Computed values

PBE+D3(BJ) run on SnZnTe2 [R3m], sheet, 2 layers (remark: doubtful) finished: ionization energy = 5.6 eV
PBE+D3(BJ) run on 2H-GaS, two-dimensional (2D) nanosheet, 1L finished: ionization energy = 6.3 eV [experiment: GaS (P63/mmc): ionisation energy 6.5 eV (ultraviolet photoemission in ultrahigh vacuum)]
HSE06@PBE run on ferroelectric NbLiO3, (11-20) surface plane, 7.8 Å thick film finished: ionization energy = 8.4 eV
hybrid DFT (HSE06) run on Sc2TaNbO8 (scandium tantalum niobium oxide) [Cmmm], (010) surface plane, 10.4 Å thick film finished: ionization energy = 8.1 eV
PBE+D3(BJ) run on Sn2SSe3 [Pm], sheet, 2 layers (remark: doubtful) finished: ionization energy = 6.1 eV
DFT-PBEsol run on Zn4S3Se [Cm], (010) surface, 7.7 Å film finished: ionization energy = 6.1 eV
PBE0@PBE run on CdTe, (10-10) film, about 12 Å thick, with S for the outermost Te finished: ionization energy = 6.4 eV
PBE+D3 run on 4H-SnS2, two-dimensional (2D) nanosheet, N = 3 layers finished: ionization energy = 6.8 eV [experiment: SnS2 (P-3m1): ionisation energy 6.44 eV (single crystal, 300 K, slight surface contamination, possible band bending, XPS)]
DFT (LDA) run on Zn2PBr [P3m1], sheet, 1 layer (remark: doubtful) finished: ionization energy = 4.5 eV
vdW-DF-C09 run on chalcopyrite GaAgSe2, (110) surface plane, 8.4 Å thick film finished: ionization energy = 5.8 eV
HSE06@PBE run on Ga2AlIn3S3Se3, Te_Se in a sheet, 1 out of 9 finished: ionization energy = 5.9 eV
DFT (LDA) run on beta-GaLiO2, (100) surface plane, 8.1 Å thick film finished: ionization energy = 6.0 eV